DFT results

* orthorhombic ZnBeS2 (space group No. 33): HSE06 with spin-orbit coupling where it matters, at 300 K HSE06 density-of-states hole mass m_dh 1.02 m0
* hexagonal Fe2Te (space group No. 193): DFT-r2SCAN bulk modulus K 52 GPa
* tetragonal Zn3SnAs2Te2 (space group No. 115): r²SCAN+rVV10 mass per unit volume 5.65 g/cc, energy above the convex hull of competing phases 5 meV per atom, cohesive energy of the solid 2.84 eV per atom
* (001) tetragonal Na2LiBa4AgTe4F4 surface (space group No. 115): r²SCAN+rVV10 surface energy σ 0.46 J m⁻²
* beta-GaS (space group P63/mmc), (0001) surface: r²SCAN+rVV10 ionization potential (semilocal DFT) 5.85 eV, semilocal electron affinity χ = E_vac − E_C 4.01 eV [experiment: GaS (P63/mmc): ionisation energy = 6.5 eV (ultraviolet photoemission in ultrahigh vacuum)]
* rhombohedral BaSc2Cu9 (space group No. 166): DFT-r2SCAN formation energy from the elements -0.07 eV per atom
* CsLiAl4Sb2Te4 (space group Imm2), (001) surface: HSE06, as a correction to r²SCAN+rVV10 ionization energy (HSE06) 1.91 eV, electron affinity χ of the lowest-energy surface calculated with HSE06 0.10 eV
* (001) monoclinic Ni2SiP5 surface (space group No. 12), non-spin-polarized: DFT-r2SCAN surface energy σ 0.97 J m⁻²
* (105) ThCr2Si2-type SrRh2As2 surface: DFT-r2SCAN surface energy σ 0.71 J m⁻²
* tetragonal BaNiSnSe2S2 (space group No. 125): DFT-r2SCAN calculated minimum vertical gap between the valence and conduction bands 1.09 eV
* hexagonal Ni3GaSn2 (space group No. 191): DFT-r2SCAN modulus of rigidity 57 GPa, Young's modulus E 150 GPa
* triclinic MoTe2O7 (space group No. 2): r²SCAN+rVV10 calculated bandgap 3.11 eV
* orthorhombic K3Sr2Ca2Bi3F20 (space group No. 38): DFT-HSE06 calculated bandgap 5.97 eV
* orthorhombic RbCa23Zr3TaO32 (space group No. 38): DFT-r2SCAN mass per unit volume 3.72 g/cc, energy above the convex hull of competing phases 35 meV per atom, cohesive energy of the solid 6.00 eV per atom
* (100) tau7-Fe2Al3Si3 surface, non-spin-polarized: DFT-r2SCAN vacuum work function 4.35 eV
* MgBe2N2 (space group P-3m1): a search for surface states (r²SCAN) calculated total extent of surface states into the band gap 1.66 eV, calculated extent of occupied surface states into the band gap 0.00 eV, calculated in-gap extent of unoccupied surface states below the bulk CBM 1.66 eV
* orthorhombic Sc4GeS3 (space group No. 58): DFT-r2SCAN mass per unit volume 3.86 g/cc, energy above the convex hull of competing phases 36 meV per atom, cohesive energy of the solid 5.43 eV per atom, total DOS at the Fermi energy 0.41 per eV per atom
* tetragonal Ca4PbO5 (space group No. 79): DFT-HSE06 calculated bandgap 3.57 eV
* tetragonal SrPd2Bi2 (space group No. 129): DFT-r2SCAN formation energy from the elements -0.63 eV per atom
* trigonal HfSi2N4 (space group No. 164): DFT-HSE06 net spin moment 0.00 Bohr magnetons per atom
* orthorhombic Bi2O2S (space group No. 58), neutral missing bismuth atom (v_Bi), Bi-rich chemical potentials: DFT-r2SCAN defect formation energy 3.78 eV
* cubic AgBiS2 (space group No. 227): DFT-r2SCAN clamped-ion permittivity ε_∞ computed with the r2SCAN functional 14.72
* monoclinic Li2CdSnS4 (space group No. 12): HSE06+D3 calculated bandgap 2.57 eV [experiment: Li2CdSnS4 (orthorhombic, Pmn21): band gap = 3.26 eV]
* MgInPTe (space group Pmn21), (120) surface: r²SCAN+rVV10 surface energy σ 0.56 J m⁻²